Simulation summary

tetragonal TaRe2Ga in P4/mmm by SCAN → electronic DOS in a window of about ±0.2 eV centered on the Fermi energy 0.706 states/eV per atom, average Fermi velocity 4.868 10⁵ m/s
tetragonal Hf2Ge in I4/mcm, under uniaxial strain of +1% in the [001] direction by HSE12s+SOC (remark: doubtful) → electronic DOS in a window of about ±0.2 eV centered on the Fermi energy 0.371 states/eV per atom
orthorhombic Hg2SSe in Pmmn, cell parameters taken from Cd2SSe by r²SCAN (remark: doubtful) → electronic DOS in a window of about ±0.2 eV centered on the Fermi energy 0.419 states/eV per atom
tetragonal Al3Ni4 in I4/mmm by PBEsol → electronic DOS in a window of about ±0.2 eV centered on the Fermi energy 0.617 states/eV per atom
orthorhombic MnPt2Al in Cmmm by WC (remark: not the ground state) → electronic DOS in a window of about ±0.2 eV centered on the Fermi energy 0.386 states/eV per atom, average Fermi velocity 4.956 10⁵ m/s, spin polarization near E_F -9.80 %, highest spin moment of any atom 3.683 μ_B
B2 PdCu by rSCAN → electronic DOS in a window of about ±0.2 eV centered on the Fermi energy 0.817 states/eV per atom, average Fermi velocity 3.439 10⁵ m/s
tetragonal Fe6PtPdNi2 in P4mm, (001) plane strained biaxially by -3% by r²SCAN → electronic DOS in a window of about ±0.2 eV centered on the Fermi energy 0.632 states/eV per atom, spin polarization near E_F -54.50 %, highest spin moment of any atom 3.009 μ_B
orthorhombic Mn3Co3Ni2 in Immm, (100) plane strained biaxially by +3% by HSE12s → electronic DOS in a window of about ±0.2 eV centered on the Fermi energy 0.517 states/eV per atom, spin polarization near E_F -62.78 %, highest spin moment of any atom 3.868 μ_B
Y3PdNiCuSi3 in P-6, +2.4% biaxial strain in the (0001) plane by LDA → electronic DOS in a window of about ±0.2 eV centered on the Fermi energy 0.343 states/eV per atom
V2GaC in P63/mmc, +2% biaxial strain in the (0001) plane by r²SCAN → electronic DOS in a window of about ±0.2 eV centered on the Fermi energy 0.568 states/eV per atom, E_strain 9.200 meV atom⁻¹, mean in-plane stress σ_∥ (positive = tensile) 6.224 GPa
Ti2Mo2C3N in R-3m by HSE06 → electronic DOS in a window of about ±0.2 eV centered on the Fermi energy 0.241 states/eV per atom
tetragonal neodymium copper oxide in I4/mmm by PBEsol+SOC → electronic DOS in a window of about ±0.2 eV centered on the Fermi energy 1.405 states/eV per atom, highest spin moment of any atom 2.669 μ_B, largest single-atom μ_orb (magnitude) 2.169 μ_B [observed: ordered moment 1.3 μB (for Nd, 0.4 K, neutron diffraction)]
tetragonal AgAuGaBO4 in I-4 by vdW-DF-cx → electronic DOS in a window of about ±0.2 eV centered on the Fermi energy 0.367 states/eV per atom
TiCo2PtSi5 in P3m1 by MS-PBEl → electronic DOS in a window of about ±0.2 eV centered on the Fermi energy 0.433 states/eV per atom
hexagonal ZrRhGa in P-6m2 by OFR2 → electronic DOS in a window of about ±0.2 eV centered on the Fermi energy 0.698 states/eV per atom, average Fermi velocity 4.588 10⁵ m/s, total energy with respect to the P-62m structure 99.99 meV atom⁻¹
SnPd in Pnma by PBEsol → electronic DOS in a window of about ±0.2 eV centered on the Fermi energy 0.234 states/eV per atom
hexagonal Hf3Sc3CoSb2 in P-62m by LDA → electronic DOS in a window of about ±0.2 eV centered on the Fermi energy 1.290 states/eV per atom
trigonal BaZrPd2Sb2 in P-3m1 by HSE06 → electronic DOS in a window of about ±0.2 eV centered on the Fermi energy 0.286 states/eV per atom
tetragonal LaYBi2 in P4/mmm by PBEsol → electronic DOS in a window of about ±0.2 eV centered on the Fermi energy 0.140 states/eV per atom, G_H 30.15 GPa, E_Hill 76.55 GPa, elastic stiffness constant C11 93.94 GPa, elastic stiffness constant C12 58.32 GPa, elastic stiffness constant C13 13.55 GPa
hexagonal niobium(II) sulfide in P-6m2 by r²SCAN → electronic DOS in a window of about ±0.2 eV centered on the Fermi energy 0.604 states/eV per atom, average Fermi velocity 5.723 10⁵ m/s
Nb3CoNi2Si3 in P3m1, +1% biaxial strain in the (0001) plane by v2-sregTM (remark: doubtful: the average over energy may be far from the value at the Fermi level itself, and can even change the other way) → electronic DOS in a window of about ±0.2 eV centered on the Fermi energy 0.514 states/eV per atom
Hf2B3C in Imm2, -3% uniaxial strain along [010] by LAK → electronic DOS in a window of about ±0.2 eV centered on the Fermi energy 0.272 states/eV per atom
rhombohedral Pb3ZnSTe3 in R3m, cell parameters taken from Hg3ZnSTe3 by PBEsol → electronic DOS in a window of about ±0.2 eV centered on the Fermi energy 0.409 states/eV per atom
Fe2WCSn in P4/mmm by LAK → electronic DOS in a window of about ±0.2 eV centered on the Fermi energy 0.511 states/eV per atom, spin polarization near E_F -78.95 %, highest spin moment of any atom 2.529 μ_B